DFT results

HSE06 run on Pr2Te4O11 (C2/c), on the r2SCAN structure (remark: 4f levels left out) finished: calculated band-gap energy = 4.63 eV
an optimally tuned hybrid with spin-orbit coupling run on Ba5In4Te4S7 (Imm2, orthorhombic), geometry: r2SCAN-rVV10 finished: calculated band-gap energy = 2.50 eV [observed: band gap = 2.13 eV (optical absorption edge)]
HSE06+D3 run on wolframite-type MnMoO4 (P2/c, monoclinic) (remark: D3 may have made this false) finished: calculated band-gap energy = 2.66 eV
B3LYP run on zinc-blende CuF finished: calculated band-gap energy = 0.79 eV
HSE06 run on cubic CsPbCl3 (Pm-3m, cubic), geometry: r2SCAN-rVV10 finished: calculated band-gap energy = 2.65 eV
HSE06 with spin-orbit coupling run on barium tantalum oxide (Ba5Ta4O15) (P-3m1, trigonal), geometry: r2SCAN finished: calculated band-gap energy = 4.46 eV [observed: band gap = 4.5 eV (powder, diffuse reflectance)]
HSEsol run on Rb(H2SeO3)(HSeO3) (P2_12_12_1, orthorhombic) finished: calculated band-gap energy = 5.67 eV [observed: optical gap = 4.84 eV (single crystal, 293 K, optical absorption edge)]
B3LYP run on cobalt tantalum oxide (CoTa2O6) (P4_2/mnm, tetragonal) finished: calculated band-gap energy = 4.20 eV [observed: band gap = 3.22 eV (trirutile, powder, UV-Vis diffuse reflectance)]
r²SCAN+D4 run on potassium niobium oxide (K4Nb6O17) (Pna2_1, orthorhombic) finished: calculated band-gap energy = 3.32 eV [observed: band gap = 3.3 eV (approximate value)]
LDA run on cesium cadmium tin selenide (Cs2CdSn3Se8) (P2_12_12_1, orthorhombic) finished: calculated band-gap energy = 0.86 eV [observed: band gap = 2.16 eV (orthorhombic)]
HISS run on iseite (Mn2Mo3O8), after r2SCAN+U structural relaxation finished: calculated band-gap energy = 3.24 eV
HSE06, changed by as much as spin-orbit coupling changes the semilocal one run on stibnite Sb2S3 (Pnma), on the r2SCAN+rVV10 structure finished: calculated band-gap energy = 1.76 eV [observed: band gap = 1.72 eV (orthorhombic, 298 K, direct)]
r²SCAN0 run on MnI2 (P-3m1) finished: calculated band-gap energy = 4.58 eV [observed: MnI2 (P-3m1): band gap = 4.4 eV (film, 1 layer, scanning tunnelling microscopy and spectroscopy)]
r²SCAN with its own U and V run on K2PdSe10 (Pbam), on the r2SCAN+rVV10 structure finished: calculated band-gap energy = 1.16 eV
rVV10 run on Cu3Mg(OH)6Cl2 (P-3m1) finished: calculated band-gap energy = 0.54 eV
LC-ωPBE run on Sm2Ti2O5S2 (I4/mmm, tetragonal), geometry: r2SCAN (remark: 4f levels left out) finished: calculated band-gap energy = 6.88 eV [observed: band gap = 2.13 eV]